PET-OMAD-S (machine-learned potential) gives a (001) slab of B1 ScN (20.1 Å thick film) a surface energy of 1.36 J/m². DFT (PBE) gives a (010) slab of M'-YTaO4 (16.6 Å thick film) a mean distance to the nearest neighbour of 1.978 Å, a distance between the film's outermost nuclei of 15.66 Å and a shortest distance between two atoms of 1.856 Å. hybrid DFT (HSE06) predicts that a neutral V_O center (site 1 of 3) in BaSrRu2O6 in Imm2 (periodic cell with 30 atoms) has a net spin moment of the cell of 12 μB and a largest spin moment on one atom of 1.784 μB. BLYP gives Ag (remark: doubtful) a density of states within about 0.4 eV of the Fermi level of 0.299 states/eV per atom. SCAN gives a free-standing 2D crystal of Bi2Se2Te an electron affinity of 4.96 eV. PBE+D3(BJ) predicts that a free-standing 2D crystal of Hf3S4Se2 in Cm (1-layer) has a calculated band gap of 0.83 eV. DFT (PBE) predicts that a neutral V_O center (2-fold site) in Y2Hf2O7 in C2/m (33-site supercell, all Δμ = 0 relative to the elemental phases) (remark: doubtful: it includes the strain energy of another functional's geometry) has a formation energy of 6.39 eV. DFT (PBE) predicts that a (101) slab of RhPb2 in I4/mcm (4.4 Å thick film) (remark: doubtful: it includes the strain energy of another functional's geometry) has a surface energy of 0.60 J/m². DFT (PBE) predicts that the (11-20) surface of LiGaTe2 in R3m (15.4 Å film) has a surface energy of 0.14 J/m². PBE0@PBE predicts that 2H-Si0.5Ge0.5 has a calculated band gap of 1.58 eV. In the lab, Si0.5Ge0.5 (alloy, amorphous) shows an optical gap of 1.45 eV (film, hydrogenated a-Si,Ge:H, about 50 at.% Ge, glow discharge, Tauc plot). PW91 gives a (101) slab of Hf2N2O in I4/mmm (11.2 Å thick film) (remark: doubtful: it includes the strain energy of another functional's geometry) a surface energy of 1.04 J/m². PBE+D3(BJ) gives BiInSe3 in P21/m a mean spacing of the layers of 9.328 Å. MACE-MPA-0 (machine-learned potential) gives a neutral V_Ni center (site 1 of 2) in Ni6GaSn in P-6m2 (24-site supercell, all Δμ = 0 relative to the elemental phases) a formation energy of 0.94 eV. DFT (LDA) predicts that a Pt_Ni center (site 2 of 4) in Fe2Ni3Zn in P4/mmm (16.7% Pt substitution) has a density of states within about 0.4 eV of the Fermi level of 0.796 states/eV per atom, a spin polarisation near the Fermi level of -33.52 %, a net spin moment of the cell of 12.68 μB and a largest spin moment on one atom of 2.565 μB. DFT (PBEsol) predicts that Rb2KAsClF5 in I4mm has a formation energy of -2.37 eV per atom. DFT (r2SCAN) predicts that a (100) slab of PdNiGe in Pmn21 (5.9 Å thick film) has a density of states within about 0.2 eV of the Fermi level of 0.587 states/eV per atom. revTPSS predicts that SnBiSbTe4 in R3m (remark: doubtful: the gap is so narrow that the bands may be inverted) has an electron effective mass of 0.11 electron masses. DFT (PBE) gives Cu2InAlO4 in P-3m1 a lattice constant a of 3.110 Å, a lattice constant c of 11.67 Å, a density of 5.654 g/cm³, a mean distance to the nearest neighbour of 1.920 Å and a mean distance from Al to its 6 nearest neighbours of 2.012 Å. DFT (PBE) gives a sheet of Ge2PBr (under +2% of biaxial strain in its plane) an electron affinity of 4.66 eV. SevenNet-l3i5 (machine-learned potential) gives Sn2TiSiO8 in Immm a shear modulus (Hill average) of 99.71 GPa, a Young's modulus (Hill average) of 256.2 GPa, a highest zone-centre vibration of the computed cell of 777.9 cm⁻¹, an energy of mixing from SnSiO4 and SnTiO4 in the Cmmm structure of 15.04 meV/atom, a Poisson's ratio (Hill average) of 0.284 and a longitudinal speed of sound in a polycrystal of 7.697 km/s. PET-MAD-S 1.6 (machine-learned potential) gives a (001) slab of GeO2 in C2/m (12.8 Å thick film) a surface energy of 0.47 J/m². DFT (r2SCAN) gives a Ti_Hf center in C40 HfSn2 (11.1% Ti substitution) a density of states within about 0.4 eV of the Fermi level of 0.392 states/eV per atom. DFT (PBE) predicts that the (11-20) surface of Ga3Al2P2As3 in R3m (6.0 Å film) has a mean distance to the nearest neighbour of 2.415 Å, a distance between the film's outermost nuclei of 4.588 Å and a shortest distance between two atoms of 2.330 Å. DFT (PBE) gives a (11-20) slab of RhCo in R-3m (6.5 Å thick film) a magnetic moment of 1.24 μB per atom. r²SCAN+D3(BJ) predicts that a neutral V_Au center (site 2 of 4) in AuAg2 in Cm (Au-rich limit, 36-atom supercell) (remark: doubtful: it includes the strain energy of another functional's geometry) has a formation energy of 0.86 eV. PBE+D3(BJ) gives a free-standing 2D crystal of ordered GaTe0.5Se0.5 in P-3m1 (1-layer) a calculated smallest direct gap of 1.276 eV. In the lab, GaTe0.5Se0.5 (alloy, monoclinic, C2/m) shows a band gap of 1.8 eV (nanostructure, photoluminescence). DFT (LDA) predicts that a (001) slab of NaBiSe2 in Fd-3m (6.0 Å thick film) has an ionization energy of 5.17 eV. optB86b-vdW predicts that a (001) slab of MoFe2B4 in Immm (12.5 Å thick film) has a work function of 4.85 eV. PBEsol+D3 predicts that a Sn_Ga center in a sheet of GaSe (1/18 substitution) (remark: doubtful: the moment doesn't fit the electron count, so bands are partly filled on this k-mesh) has a net spin moment of the cell of 0.500 μB and a largest spin moment on one atom of 0.055 μB. DFT (PBE) predicts that a slab model of the (10-10) surface of MoC (ca. 8 Å thick, outermost carbon exchanged for arsenic) has a density of states within about 0.2 eV of the Fermi level of 0.727 states/eV per atom. DFT (PBE) gives sidorenkite (Na3MnCPO7) a largest spin moment on one atom of 4.858 μB. PET-MAD-S 1.6 (machine-learned potential) gives SrSnSe2 in R-3m a formation energy of -1.36 eV per atom.